First-principles data

K$_{2}$Ag$_{2}$GeSe$_{4}$ [Fddd, No. 70], Ra$_{\mathrm{K}}$ defect, 1-in-8 replacement by HSE06 → computed widest band gap in the vicinity of the Fermi level 1.405 eV, computed electronic gap between occupied and empty levels 0.000 eV; vs experiment: undoped K2Ag2GeSe4 (orthorhombic): band gap = 2.0 eV
Pb$_{3}$Zr$_{2}$TiO$_{9}$ [P3m1, No. 156], neutral Li$_{\mathrm{i}}$ defect, calculated in a cell of 30 atoms by r2SCAN → computed widest band gap in the vicinity of the Fermi level 2.887 eV, computed electronic gap between occupied and empty levels 0.000 eV
Hg$_{2}$Zn$_{2}$S$_{3}$Se [Cm, No. 8], neutral Se$_{\mathrm{Hg}}$ defect (next to 4 S), calculated in a cell of 32 atoms by HSE06 → computed widest band gap in the vicinity of the Fermi level 1.185 eV, computed electronic gap between occupied and empty levels 1.185 eV
Ca$_{3}$SbBr$_{3}$ [Pm$\bar{3}$m, No. 221] by r²SCAN+D4 → computed widest band gap in the vicinity of the Fermi level 1.974 eV, computed electronic gap between occupied and empty levels 1.974 eV
perovskite potassium vanadium trifluoride [Pm$\bar{3}$m, No. 221] by DD-RSH-CAM (remark: not the ground state) → computed widest band gap in the vicinity of the Fermi level 6.729 eV, computed electronic gap between occupied and empty levels 6.729 eV, maximum atom-resolved spin moment 2.490 Bohr magnetons
LiMoS2 [P-1], neutral Mo-on-Li antisite (site 1 of 2), 32-atom cell by HISS (remark: doubtful: the cells may be in different spin or electronic states, so their differences needn't come from the stated change) → computed widest band gap in the vicinity of the Fermi level 1.168 eV, computed electronic gap between occupied and empty levels 1.168 eV, maximum atom-resolved spin moment 1.374 Bohr magnetons
nickel(II) orthosilicate [Fd$\bar{3}$m, No. 227], F$_{\mathrm{O}}$ defect, 1-in-16 replacement by r2SCAN → computed widest band gap in the vicinity of the Fermi level 1.018 eV, computed electronic gap between occupied and empty levels 0.903 eV
In$_{4}$S$_{3}$Se$_{3}$ [Cm, No. 8], neutral V$_{\mathrm{In}}$ defect (site 3 of 4), calculated in a cell of 30 atoms by HSE06 → computed widest band gap in the vicinity of the Fermi level 1.310 eV, computed electronic gap between occupied and empty levels 1.310 eV, total magnetization of the cell 1 Bohr magnetons, maximum atom-resolved spin moment 0.385 Bohr magnetons
InGa$_{4}$N$_{5}$ [Cm, No. 8], Mn$_{\mathrm{Ga}}$ defect (site 3 of 4), 1-in-12 replacement by PBEsol → computed widest band gap in the vicinity of the Fermi level 0.633 eV; vs experiment: InGa4N5 (alloy, P63mc): band gap = 2.58 eV (film, 51 nm, band-edge photoluminescence peak)
CaSb$_{2}$O$_{4}$ [C2/m, No. 12] by DD-PBE0 → computed widest band gap in the vicinity of the Fermi level 4.218 eV, computed electronic gap between occupied and empty levels 4.218 eV
tungsten diselenide [P$\bar{6}$m2, No. 187] by DD-PBE0 → computed widest band gap in the vicinity of the Fermi level 1.490 eV, computed electronic gap between occupied and empty levels 1.490 eV; vs experiment: WSe2 (P-6m2): optical gap = 1.65 eV (film, 1 layer, A exciton absorption peak)
GaAl$_{4}$As$_{3}$Sb$_{2}$ [I$\bar{4}$m2, No. 119], neutral O$_{\mathrm{i}}$ defect, calculated in a cell of 30 atoms by LDA → computed widest band gap in the vicinity of the Fermi level 0.764 eV, computed electronic gap between occupied and empty levels 0.764 eV
CsGeBrI2 [P1] by HSE06 → computed widest band gap in the vicinity of the Fermi level 0.853 eV, computed electronic gap between occupied and empty levels 0.853 eV
Cd4Hg2Se5Te [Cm] by HSE06 → computed widest band gap in the vicinity of the Fermi level 0.703 eV, computed electronic gap between occupied and empty levels 0.703 eV
Y4Sc3InN8 [R3m] by DD-RSH-CAM → computed widest band gap in the vicinity of the Fermi level 1.365 eV, computed electronic gap between occupied and empty levels 1.365 eV
SnGe$_{6}$Se$_{3}$Te$_{4}$ [Cm, No. 8], Cu$_{\mathrm{Sn}}$ defect, 1-in-4 replacement by HSE06 → computed widest band gap in the vicinity of the Fermi level 0.369 eV, computed electronic gap between occupied and empty levels 0.000 eV
B-Ta2O5 [C2/c] by GW (G0W0 from PBE) → computed widest band gap in the vicinity of the Fermi level 4.500 eV, computed electronic gap between occupied and empty levels 4.500 eV; vs experiment: Ta2O5 (phase not stated): band gap = 3.9 eV
In$_{5}$GaP$_{6}$ [Cm, No. 8], neutral V$_{\mathrm{P}}$ defect (site 4 of 6), calculated in a cell of 36 atoms by r2SCAN → computed widest band gap in the vicinity of the Fermi level 0.850 eV, computed electronic gap between occupied and empty levels 0.000 eV
HgZnSe$_{2}$ [I$\bar{4}$2d, No. 122], Cu$_{\mathrm{Hg}}$ defect, 1-in-10 replacement by HSE06 → computed widest band gap in the vicinity of the Fermi level 0.925 eV, computed electronic gap between occupied and empty levels 0.000 eV
strontium metatantalate [Pnma, No. 62], Br$_{\mathrm{O}}$ defect (site 2 of 4), 1-in-24 replacement by DD-r²SCANH (remark: doubtful: the k-mesh, or the interpolation on it, may be too coarse) → computed widest band gap in the vicinity of the Fermi level 3.822 eV, computed electronic gap between occupied and empty levels 0.679 eV; vs experiment: undoped SrTa2O6 (orthorhombic, Pnma): band gap = 4.4 eV
Cd2Zn2STe3 [Pm], neutral Te-on-Cd antisite (next to 1 S and 3 Te), 32-atom cell by r2SCAN → computed widest band gap in the vicinity of the Fermi level 0.641 eV, computed electronic gap between occupied and empty levels 0.021 eV
Ga$_{3}$AlP$_{2}$Sb$_{2}$ [Cmm2, No. 35], neutral V$_{\mathrm{Ga}}$ defect (site 1 of 2), calculated in a cell of 32 atoms by LAK → computed widest band gap in the vicinity of the Fermi level 0.394 eV, computed electronic gap between occupied and empty levels 0.000 eV
PbCdSeTe [P1, No. 1], Sn$_{\mathrm{Pb}}$ defect (next to 3 Se), 1-in-9 replacement by LDA → computed widest band gap in the vicinity of the Fermi level 0.253 eV, computed electronic gap between occupied and empty levels 0.253 eV
bismuth oxytelluride [I4/mmm, No. 139], Lu$_{\mathrm{Bi}}$ defect, 1-in-10 replacement by HSE06 → computed widest band gap in the vicinity of the Fermi level 0.582 eV, computed electronic gap between occupied and empty levels 0.582 eV